We ran BEEF-vdW on SnFe₃Ge₂ in P6/mmm (uniaxial [112̄0] strain of -1.5%) and found that its electronic DOS in a window of about ±0.2 eV centered on the Fermi energy is 0.899 states/eV per atom, its spin polarization near EF is -20.35 %, its maximum atom-resolved spin moment is 1.759 Bohr magnetons, its energy relative to the unstrained structure is 2.012 meV/atom and its uniaxial stress (tension positive) is -2.705 GPa. When Ti5CN4 in P-6m2 is calculated with DFT-PBEsol, the bulk modulus is 264 GPa. We ran PET-OMAD-S (machine-learned potential) on chalcopyrite AgAlS₂ (uniaxial [001] strain of -2%) and found that its energy relative to the unstrained structure is 0.855 meV/atom and its uniaxial stress (tension positive) is -0.609 GPa. We ran DFT-PBEsol on CsRbSr2As2 in P4mm and found that its harmonic mean of the directional hole effective masses is 0.680 m_e, its G_VRH is 7.17 GPa, its aggregate Young's modulus Y (VRH) is 19.09 GPa, its C11 is 36.48 GPa and its C12 is 4.60 GPa. We ran HISS+SOC on C15 TiCo₂ and found that its electronic DOS in a window of about ±0.2 eV centered on the Fermi energy is 0.777 states/eV per atom. We ran GFN1-xTB (tight binding) on In₂GaAl₂P₅ in R3m and found that its mean atomic volume is 23 Å^3/atom. We ran CAM-B3LYP on HgCN₂ in P2₁/c and found that its calculated direct band gap is 6.535 eV. We ran PET-OMat-S (machine-learned potential) on LiCuSc2Se4 in I-42m and found that its formation energy is -1.2 eV per atom. When ZrTiTe₄ in P2/m is calculated with DFT (LDA) (remark: doubtful), the electronic DOS in a window of about ±0.2 eV centered on the Fermi energy is 0.379 states/eV per atom. When MnCo₃Ga₄ in P4/mmm (+3% uniaxial deformation along [001], cell otherwise fixed) is calculated with DFT-r2SCAN (remark: without LO-TO splitting), the highest optical phonon frequency at Γ is 240 cm⁻¹. We ran DFT-PBEsol on KPS₃ in Immm and found that its highest zone-center phonon frequency of the computed cell is 652.4 cm⁻¹. When EuMn2Sb2 in P3m1 is calculated with AM05+U, the mean atomic volume is 25 Å^3/atom. In experiments on EuMn2Sb2 (P-3m1), the volume is 27.71 Å³/atom (diffraction).